In the lab, Ag (Fm-3m) shows a bulk modulus of 100 GPa (approximate value). EAM (force field) gives face-centered cubic silver a bulk modulus B of 104 GPa.
r2SCAN gives Al2B2P3N (space group P-6m2, hexagonal) (remark: doubtful: it includes the strain energy of another functional's geometry) a formation energy referenced to the P-6m2 phases of AlBN2 and AlBP2 of 19.41 meV atom⁻¹.
HSE06@PBE predicts that C substituting for N (site 5 of 8) in Ge3Si3N8 (space group Cc) (1 in 16) has a calculated widest DOS gap near the Fermi level EF of 2.205 eV, a calculated ε(lowest unoccupied) − ε(highest occupied) of 2.126 eV, a net spin magnetization integrated over the cell of 1 μB and a largest local spin magnetic moment μ_spin of 0.243 μB.
r2SCAN gives the point defect Ge(Al) (site 1 of 3) in YAl3O6 (space group R3, rhombohedral) (8.33% Ge doping) a net spin magnetization integrated over the cell of 1 μB and a largest local spin magnetic moment μ_spin of 0.331 μB.
r2SCAN predicts that the (101) Na2Zn surface (space group I4/mcm, tetragonal) (slab thickness = 6.7 Å) has an E_vac − EF of 2.80 eV.
PBEsol gives the (100) surface of Mg2Cd2HgTeSe4 (space group C2) (19.4 Å film) (remark: doubtful: the cells may differ in a second way, such as a distortion that only some of them made, so their differences needn't come from the stated change) an IP of 5.58 eV.
PBE gives a (0001) thin film of magnesium oxide (≈11 Å thick, Mg → Ni substitution at the outermost Mg sites) an E_vac − EF of 4.81 eV.
PBEsol gives BaSr4O5 (space group Immm, orthorhombic) a V/N of 17.6 Å^3/atom.
optB88-vdW predicts that a two-dimensional structure of VPBr (space group P3m1, trigonal) (2 monolayers) has a total magnetic moment per atom of 0.33 Bohr magnetons per atom.
PET-OMat-S (machine-learned potential) predicts that FeNiB2 (space group P21/m, monoclinic) has a V/N of 7.9 Å^3/atom.
PBE+D3 predicts that a neutral As vacancy in wurtzite AlAs (space group P63mc) (72-atom cell) (remark: doubtful) has a net spin magnetization integrated over the cell of 0.500 μB and a largest local spin magnetic moment μ_spin of 0.122 μB.
Measurements on bulk CuAl0.5Ga0.5O2 (alloy, R-3m) find a band gap of 2.84 eV (optical absorption). LDA predicts that the (10-10) Cu2GaAlO4 surface (space group P-3m1, trigonal) (slab thickness = 12.6 Å) has a calculated band gap of 0.93 eV.